Computed values

Crystal	Space group	lab value	Functional	Remark	Result
orthorhombic α-CuSCN	-	a = 6.662, b = 10.994, c = 7.224 Å (diffraction, on the paper's own axes)	r²SCAN	-	lattice constant a 6.581 Å; lattice constant b 10.969 Å; lattice constant c 7.146 Å
TmPO4	I41/amd	a = 6.848, c = 5.994 Å (zircon)	MS2	-	lattice constant a 6.797 Å; lattice constant c 5.927 Å
ilmenite FeTiO3	R-3	a = 5.08, c = 14.04 Å	rVV10	-	lattice constant a 5.106 Å; lattice constant c 14.095 Å
K3B6O10Cl	R3m, no. 160	volume = 12.99 Å³/atom (296 K, diffraction)	PBE0	-	volume 13.1 Å³ per atom
zinc-blende CuBr	-	refractive index = 2.116 (at 589 nm, 298 K)	r²SCAN0	of the electrons alone, at long wavelengths	refractive index 1.99; birefringence 0.000
chalcopyrite ZnGeAs2	-	a = 5.672, c = 11.153 Å (chalcopyrite, 298 K)	HSEsol	-	lattice constant a 5.641 Å; lattice constant c 11.104 Å
Cd2SnO4	Pbam	volume = 12.51 Å³/atom (diffraction)	RPBE	-	volume 13.6 Å³ per atom
TiBr2	P-3m1	-	GGA-PBE	-	calculated band gap 0.06 eV
TlTaS3	Pnma, no. 62	volume = 22.97 Å³/atom (diffraction)	B3LYP	-	volume 26.3 Å³ per atom
filled skutterudite LaOs4Sb12	-	a = 9.303 Å (filled skutterudite)	GGA-PBE	-	lattice constant a 9.427 Å
BiTeI	P3m1	highest zone-centre phonon = 150 cm⁻¹ (trigonal layered ambient-pressure phase, single crystal, polarised Raman spectroscopy)	BEEF-vdW	without LO-TO splitting	highest zone-center phonon 142 cm⁻¹
K4Si23	Pm-3n	a = 10.3 Å (single crystal)	revPBE+D3	-	lattice constant a 10.185 Å
marcasite-type RuAs2	-	a = 5.428, b = 6.183, c = 2.969 Å (diffraction, on the paper's own axes)	B3LYP	-	lattice constant a 5.477 Å; lattice constant b 6.278 Å; lattice constant c 3.046 Å
L21 Pd2ZrIn	-	-	revPBE+D3	-	volume 17.3 Å³ per atom
fluorite EuF2	-	-	r²SCAN0	-	magnetic moment 2.33 μB per atom
ZrTe3O8	Ia-3, no. 206	volume = 15.06 Å³/atom (293 K, diffraction)	HSEsol	-	volume 14.9 Å³ per atom